Simulation summary

When HfTiSi (No. 129) is calculated with DFT-r2SCAN, the volume is 17.1 Å³/atom. We ran DFT-HSE06 on MnCr2S4 (No. 2) (remark: doubtful) and found that its volume is 17.8 Å³/atom. Measurements on MnCr2S4 (Fd-3m) find a volume of 18.45 Å³/atom (diffraction). We ran r2SCAN+D3(BJ) on rhombohedral KNbO3 (under biaxial strain of +1% in the (11-20) plane) and found that its volume is 13.0 Å³/atom. As measured, unstrained KNbO3 (P4mm) has a volume of 12.98 Å³/atom (diffraction). When Pb3Ge2SeTe4 (No. 160) is calculated with PET-OMAD-S (machine-learned potential), the volume is 29.2 Å³/atom. When Mo4Pt3Ag (Cmm2) is calculated with PET-OMat-S (machine-learned potential), the volume is 15.6 Å³/atom. We ran vdW-DF3-opt1 on LiAgB2O4 (No. 82) and found that its volume is 8.5 Å³/atom. We ran DFT-HSE06 on MgY2SiO6 (No. 87) and found that its volume is 10.1 Å³/atom. We ran TM on Rh2CuAl (P4/mmm) and found that its volume is 12.9 Å³/atom. We ran BEEF-vdW on BaPt2As (I-42d) and found that its volume is 28.8 Å³/atom. When Ba2AuCu2 (No. 166) is calculated with PET-MAD-S 1.6 (machine-learned potential), the volume is 33.4 Å³/atom. We ran PET-OMAD-S (machine-learned potential) on TiCuAl6 (P4/mmm) and found that its volume is 15.1 Å³/atom. We ran DFT-PBEsol on BaSr2Mg6N6 (No. 162) and found that its volume is 14.7 Å³/atom. When cubic perovskite CaSnO3 (Pm-3m) is calculated with DFT-HSE06, the volume is 13.0 Å³/atom. Measurements on CaSnO3 (Pm-3m) find a volume of 10.97 Å³/atom (diffraction). When Pb4S2SeTe (Cm) is calculated with MACE-MPA-0 (machine-learned potential) (remark: doubtful: it relaxed to a cell whose proportions differ from the given one's by over 8%), the volume is 36.6 Å³/atom. We ran PET-MAD-S 1.6+D3(BJ) (machine-learned potential) on Sn2STeSe2 (Cm) (remark: doubtful: it relaxed to a cell whose proportions differ from the given one's by over 8%) and found that its volume is 34.0 Å³/atom. We ran DFT-HSE06 on Rh3Zn2Sb (No. 164) and found that its volume is 14.4 Å³/atom. We ran HISS on MnGaGe (No. 129) (under biaxial strain of -3.6% in the (100) plane) (remark: doubtful) and found that its volume is 16.6 Å³/atom. We ran DFT-HSE06 on PdPtSi2 (No. 26) and found that its volume is 14.8 Å³/atom. We ran DFT-HSE06 on ordered Hf0.5Ti0.5Al3 (No. 187) and found that its volume is 16.4 Å³/atom. We ran HSE06+D3(BJ) on MgBiSbF12 (No. 1) and found that its volume is 13.7 Å³/atom. When Y2Zr2Ir4AlGa (No. 21) is calculated with MACE-MPA-0 (machine-learned potential), the volume is 19.9 Å³/atom. We ran DFT-PBEsol on Cd4Hg2S3Te2Se (No. 8) and found that its volume is 28.4 Å³/atom. We ran optB86b-vdW on MgWPd6 (No. 123) and found that its volume is 15.0 Å³/atom. When Ga2Te3 (No. 11) is calculated with vdW-DF, the volume is 35.4 Å³/atom.